Mo2RuNi in P4/mmm | MACE-MPA-0 (machine-learned potential) | mean atomic volume: 14.0 Å3/atom
YScO4 in Cm, at 3 GPa | mBEEF | mean atomic volume: 11.7 Å3/atom
LaZrZn₂Sb₂ in P3̄m1 | PBEsol | mean atomic volume: 22.4 Å3/atom
AlTe in Fm3̄m, -1.5% [001] uniaxial strain | PET-OMAD-S (machine-learned potential) | mean atomic volume: 23.9 Å3/atom
ordered Ga₀.₇₅Al₀.₂₅P in P4̄m2 | N12 | mean atomic volume: 19.8 Å3/atom
GeSb2SeTe3 in R3m | r2SCAN+rVV10 | mean atomic volume: 29.7 Å3/atom
rock salt KF, +1.6% (111) biaxial strain | HSE06 | mean atomic volume: 19.8 Å3/atom [experiment: unstrained KF (Fm-3m): volume 19.11 Å³/atom (diffraction)]
Ca2ZrO4 in Pbam | SevenNet-l3i5 (machine-learned potential) | mean atomic volume: 13.7 Å3/atom